Computed values

spinel CdIn2O4 (space group Fd-3m) / HSEsol / calculated bandgap 2.23 eV
Al3 Hg1 (space group P-6m2) / DFT-PBEsol / lowest zone-center optical phonon frequency (negative if imaginary) 42.75 cm^-1
O4 Sn3 Zn1 (space group I4mm), +2% uniaxial strain along [001] / HSEsol / calculated bandgap 1.92 eV
Co3 Ni3 Ru2 (space group P-4m2) / DFT-PBE (remark: doubtful) / atomic volume 11.8 Å³/atom
Ag1 Ga1 O1 S1 (space group R3m) / MACE-MPA-0 (machine-learned potential) (remark: without LO-TO splitting) / highest-frequency Γ mode without LO–TO splitting 363 cm^-1
S1 Sb2 Te2, sheet, +2.25% biaxial strain in its plane / PBE+D2 (remark: doubtful) / VBM depth below vacuum 5.89 eV
PbTiCSn (space group Pmm2) / PBE+D3(BJ) / N(E) within ~0.2 eV of EF 0.600 states/eV per atom
Al5NP2As2 (space group R3m) / MACE-MPA-0 (machine-learned potential) / enthalpy of formation -0.53 eV per atom
Cd2WMoO8 (space group P2) / DFT-PBE / polycrystalline shear modulus in the Voigt-Reuss-Hill approximation 22.81 GPa / Young's modulus (Voigt–Reuss–Hill average) 63.85 GPa / Poisson's ratio (Voigt–Reuss–Hill average) 0.400 / polycrystalline longitudinal sound velocity 4.505 km/s / transverse elastic wave velocity in the polycrystal 1.843 km/s
Al1 Co1 (space group Pm-3m), on the lattice of SiCo / DFT (LDA) / total magnetic moment per atom 0.00 μ_B/atom
As2 Au4 P2 Pb1 Si1 (space group Amm2) / DFT-PBEsol / N(E) within ~0.2 eV of EF 0.356 states/eV per atom
Li2 Nb1 O6 V1 (space group Fm-3m) / PET-OMat-S (machine-learned potential) (remark: without LO-TO splitting) / highest-frequency Γ mode without LO–TO splitting 915 cm^-1
O6 Pb2 Ru1 Sn1 (space group Pmm2) / MACE-MPA-0 (machine-learned potential) / atomic volume 13.7 Å³/atom
O2 Ru1 (space group P42/mnm) / DFT (LDA) / atomic volume 10.1 Å³/atom; vs experimental value: volume = 10.46 Å³/atom (diffraction)
WMoN2 (space group P3m1), +1.5% biaxial strain in the (11-20) plane, other dimensions held / DFT-PBEsol / N(E) within ~0.2 eV of EF 0.716 states/eV per atom
zinc-blende GaAs (space group F-43m) / PBE+D3(BJ) / atomic volume 23.2 Å³/atom; vs experimental value: volume = 22.59 Å³/atom (diffraction)